DFT results

crystal & symmetry & system & functional & cell volume per atom [Å3/atom] & experiment \\
\hline
Ba3SiO & Pm-3m & - & PBEsol & 30 & - \\
CoMnLa2Si2 & No. 115 & +3.6% uniaxial strain along [110] & MACE-MPA-0 (machine-learned potential) & 21 & - \\
Al3InEu & No. 74 & - & PBE+U & 22 & - \\
Ba3ZnTa2O9 & P-3m1 & - & r²SCAN & 14 & - \\
Ti9Nb & P-6m2 & at 10 GPa & PBEsol & 16 & - \\
TiZr2HfSi4 & No. 25 & at 12 GPa & PBEsol & 15 & - \\
Zn2SSe & No. 156 & -1.5% uniaxial strain along [11-20] & PET-OMat-S (machine-learned potential) & 22 & - \\
rutile-type SiO2 & - & - & LDA & 8 & volume = 7.75 Å³/atom (diffraction) \\
CoIr2 & P-3m1 & - & PBE & 13 & - \\
4H-Ge & - & -3% biaxial strain in the (10-10) plane & GFN1-xTB (tight binding) & 24 & unstrained Ge (Fd-3m): volume = 22.63 Å³/atom (298 K, diffraction) \\
Co8NbTi3 & No. 160 & -1.5% biaxial strain in the (11-20) plane & PBEsol & 12 & - \\
AlGaP2 & No. 160 & -4.5% biaxial strain in the (0001) plane & PBEsol & 19 & - \\
AlSb & - & at 0.5 GPa & PET-OMat-S (machine-learned potential) & 30 & AlSb (F-43m) at ambient pressure: volume = 28.86 Å³/atom (diffraction) \\
Li2Na2TeSe & No. 160 & - & SevenNet-0 (machine-learned potential) & 26 & - \\
Nb2SrCaO6 & No. 123 & - & MACE-MPA-0 (machine-learned potential) & 13 & - \\
Ga2VSc & No. 47 & - & PBEsol & 16 & - \\
Ti2NiMgO6 & No. 146 & at 2.5 GPa & PBEsol & 10 & - \\
Pd2SrAs2 & No. 139 & - & r²SCAN & 20 & - \\
MoK4CO6 & No. 5 & - & PBEsol & 17 & - \\
CaF2-type Al2Pt & - & - & PW91 & 18 & volume = 17.20 Å³/atom (diffraction) \\
CoFeLa2O6 & No. 2 & - & PET-OMat-S (machine-learned potential) & 12 & - \\
Co3GdGe2 & No. 189 & - & PBE+U & 15 & - \\
GaAl3N4 & No. 156 & - & PBE & 11 & - \\
PdK2Br4 & No. 123 & - & PBEsol & 33 & volume = 33.79 Å³/atom (diffraction) \\